{"formula": "CaNi2GeAs", "sg": "I4mm", "xc": "r2SCAN", "shear modulus [GPa]": 46, "Young's modulus [GPa]": 119}
{"formula": "Sr2OI2", "sg": "Ibam", "xc": "r2SCAN", "shear modulus [GPa]": 10, "Young's modulus [GPa]": 28}
{"formula": "δ-Ni2Si", "xc": "r2SCAN", "shear modulus [GPa]": 72, "Young's modulus [GPa]": 195, "measured": "Young's modulus 160.88 GPa"}
{"formula": "LaO(O2)", "sg": "Cmcm", "xc": "r2SCAN", "shear modulus [GPa]": 38, "Young's modulus [GPa]": 101}
{"formula": "Fe3Sn7", "sg": "Im-3m", "xc": "r2SCAN", "shear modulus [GPa]": 26, "Young's modulus [GPa]": 68}
{"formula": "LaAg2Al3", "sg": "P6/mmm", "xc": "r2SCAN", "shear modulus [GPa]": 52, "Young's modulus [GPa]": 131}
{"formula": "NiTa3S6", "sg": "P6322", "xc": "r2SCAN", "shear modulus [GPa]": 67, "Young's modulus [GPa]": 162}
{"formula": "Sr2(NO3)(OH)3", "sg": "P-62m", "xc": "r2SCAN+rVV10", "shear modulus [GPa]": 21, "Young's modulus [GPa]": 57}
{"formula": "pyrochlore Nd2Sn2O7", "xc": "r2SCAN", "shear modulus [GPa]": 94.7, "Young's modulus [GPa]": 242}
{"formula": "YV2Ga4", "sg": "I4/mmm", "xc": "r2SCAN", "shear modulus [GPa]": 71, "Young's modulus [GPa]": 174}
{"formula": "LuSb3O9", "sg": "Cc", "xc": "r2SCAN+rVV10", "shear modulus [GPa]": 38, "Young's modulus [GPa]": 102}
{"formula": "Ru7IrO16", "sg": "Immm", "xc": "r2SCAN", "shear modulus [GPa]": 108, "Young's modulus [GPa]": 286}
{"formula": "In2GeS", "sg": "I-42d", "xc": "r2SCAN+rVV10", "shear modulus [GPa]": 23, "Young's modulus [GPa]": 60}
{"formula": "Ca3Ag4Al7", "sg": "C2/m", "xc": "r2SCAN", "shear modulus [GPa]": 36, "Young's modulus [GPa]": 92}
{"formula": "SmMgTl", "sg": "P-62m", "xc": "r2SCAN+rVV10", "shear modulus [GPa]": 43.1, "Young's modulus [GPa]": 104}
{"formula": "Cs2KAsBr6", "sg": "Fm-3m", "xc": "r2SCAN", "shear modulus [GPa]": 7, "Young's modulus [GPa]": 19}
{"formula": "CaV2O5", "sg": "Pmmn", "xc": "r2SCAN+U+rVV10", "shear modulus [GPa]": 50, "Young's modulus [GPa]": 125}
{"formula": "AgZn2GaS4", "sg": "I-4", "xc": "r2SCAN+rVV10", "shear modulus [GPa]": 27, "Young's modulus [GPa]": 73}
{"formula": "RbTl2Bi", "sg": "Fm-3m", "xc": "r2SCAN+rVV10", "shear modulus [GPa]": 6, "Young's modulus [GPa]": 18}
{"formula": "Lu6Mn23", "sg": "Fm-3m", "xc": "r2SCAN", "shear modulus [GPa]": 66, "Young's modulus [GPa]": 152}
{"formula": "ZnMoN2", "sg": "P6_3mc", "xc": "r2SCAN", "shear modulus [GPa]": 112, "Young's modulus [GPa]": 294}
{"formula": "W3CrB3", "sg": "Cmcm", "xc": "r2SCAN", "shear modulus [GPa]": 199, "Young's modulus [GPa]": 501}
{"formula": "Ca2SbF", "sg": "Pmmn", "xc": "r2SCAN", "shear modulus [GPa]": 26, "Young's modulus [GPa]": 67}
{"formula": "Hf5Ga2C3", "sg": "R-3m", "xc": "r2SCAN", "shear modulus [GPa]": 122, "Young's modulus [GPa]": 292}
{"formula": "V4Mo2O13", "sg": "P1", "xc": "r2SCAN+U", "shear modulus [GPa]": 49, "Young's modulus [GPa]": 119}
{"formula": "ScZr9Al2", "sg": "P4/mmm", "xc": "r2SCAN", "shear modulus [GPa]": 48, "Young's modulus [GPa]": 122}
{"formula": "zinc-blende GaN", "xc": "r2SCAN", "shear modulus [GPa]": 113, "Young's modulus [GPa]": 284, "measured": "GaN (F-43m): Young's modulus 293 GPa (film, Berkovich nanoindentation); GaN (wurtzite, P63mc): shear modulus 121 GPa (single crystal, indentation)"}
{"formula": "Gd3CuO6", "sg": "P-1", "xc": "r2SCAN+U", "shear modulus [GPa]": 59, "Young's modulus [GPa]": 155}
{"formula": "PdP2", "sg": "C2/c", "xc": "r2SCAN", "shear modulus [GPa]": 66, "Young's modulus [GPa]": 167}
{"formula": "delafossite YCuO2", "sg": "R-3m", "xc": "r2SCAN+U", "shear modulus [GPa]": 36, "Young's modulus [GPa]": 100}
{"formula": "TiPdGe", "sg": "P-62m", "xc": "r2SCAN", "shear modulus [GPa]": 66, "Young's modulus [GPa]": 174}
{"formula": "AgZn2AlSe4", "sg": "I-42m", "xc": "r2SCAN", "shear modulus [GPa]": 24, "Young's modulus [GPa]": 64}